First-principles data

formula; symmetry; system; functional; remark; result; measured
antiperovskite SnCa3O; -; -; PBEsol; -; "longitudinal wave velocity of the polycrystalline aggregate 5.708 km/s; transverse elastic wave velocity in the polycrystal 3.583 km/s; elastic-constant Debye temperature TD 420.3 K"; -
Ni3CaSi2; P6/mmm; +1% equibiaxial strain in (10-10); PBEsol; -; "N(E) within ~0.2 eV of EF 0.629 states/eV per atom; strain-induced change in total energy 2.351 meV/atom; average in-plane stress (tensile positive) 2.810 GPa"; -
SnFeY; P4/nmm; in the unit cell of YFeGe; MS0; doubtful: the cells may be in different spin or electronic states, so their differences needn't come from the stated change; net magnetization 0.84 μ_B/atom; -
MnMoAs; P4/nmm; ε_[100] = -1.5%, uniaxial; PET-OMat-S (machine-learned potential); -; "strain-induced change in total energy 0.392 meV/atom; uniaxial stress σ (positive in tension) -0.552 GPa"; -
Al3Nb4; I4/mmm; +1.5% equibiaxial strain in (001); r2SCAN; -; atomic volume 17.7 Å³/atom; -
AlCoNbLi; P-43m; -; PBEsol; -; atomic volume 13.2 Å³/atom; -
Zn4Nb; R-3m; -; PBEsol+DMFT; -; "maximum PM-phase persistent d-shell moment 0.148 μB; largest instantaneous d-shell magnetic moment 1.764 μB; quasiparticle mass renormalisation 1.087"; -
AlGa3P2As2; Cm; -; r2SCAN; -; atomic volume 21.5 Å³/atom; -
Pb2Zn2GeO8; C2/m; -; LDA; -; atomic volume 12.3 Å³/atom; -
PbPt7; Fm-3m; -; r2SCAN; -; "lattice constant a 8.040 angstrom; mass density 20.10 g cm⁻³; ⟨dNN⟩ 2.843 angstrom; shortest Pt nearest-neighbour distance 2.843 angstrom; maximum first-shell bond length around platinum 2.843 angstrom"; -
antifluorite Mg2Ge; Fm-3m; +1% uniaxial strain along [001]; HSE06; -; calculated band gap 0.50 eV; unstrained Mg2Ge (Fm-3m): band gap = 0.53 eV (300 K, indirect)
Hg2SnSTe2; P3m1; -; PET-MAD-S 1.6 (machine-learned potential); -; E_form -0.20 eV atom⁻¹; -
Pb3Te2Br2; C2/m; (001) biaxial strain, ε∥ = +1.5%, ε⊥ = 0; TASK; -; calculated Eg^dir 2.143 eV; -
ReMo2S4Se2; Cm; at a pressure of 2 GPa; r2SCAN+D3(BJ); -; "lattice constant a 12.29 angstrom; b lattice parameter 3.199 angstrom; cell parameter along the c axis 9.536 angstrom; mass density 6.817 g cm⁻³; ⟨dNN⟩ 2.409 angstrom; shortest Mo nearest-neighbour distance 2.374 angstrom"; -
moganite (SiO2); -; -; GLLB-SC; -; average electron effective mass 0.54 m₀; SiO2 (amorphous): electron mass = 0.5 m_e (film, tunnelling effective mass, thermally grown thin oxide, Fowler-Nordheim tunnelling)
LiNbO3-type MnTiO3; -; at a pressure of 2.5 GPa; LDA+U; -; largest local magnetic moment (spin contribution) 4.554 μB; MnTiO3 (R3c) at ambient pressure: ordered moment = 3.9 μB (for Mn, at 2 K, by neutron diffraction)
CuRu3Y2; R-3m; -; WC; doubtful: it includes the strain energy of another functional's geometry; E_form -0.26 eV atom⁻¹; -
SnZr4C2Sb; P-6m2; at a pressure of 6 GPa; MS-B86bl; -; atomic volume 17.2 Å³/atom; -
In7PAs4Sb2; R3m; +1.5% biaxial strain in the (10-10) plane; r2SCAN; -; out-of-plane strain ε⊥ for the (10-10) orientation -1.155 %; -
orthorhombic antiperovskite Sr3SiO; -; -1.2% equibiaxial strain in (001); r2SCAN; -; "maximum first-shell bond length around silicon 3.535 angstrom; out-of-plane strain ε⊥ for the (001) orientation 0.765 %"; -
monoclinic ZrO2; P21/c; -; HLE17; -; average electron effective mass 1.84 m₀; -
Sr2CoZnO2Te2; P3m1; -; r2SCAN+rVV10; -; net magnetization 0.38 μ_B/atom; -
RuCoCaGe2; F222; ordered variant in F222; r2SCAN; -; "N(E) within ~0.4 eV of EF 0.491 states/eV per atom; energy relative to the I-4m2 ordering -6.795 meV/atom"; -
AsH4Br; P4/nmm; -; HSE06+D3; doubtful: the k-points may have missed a band edge, or a crossing of bands; average electron effective mass 0.77 m₀; -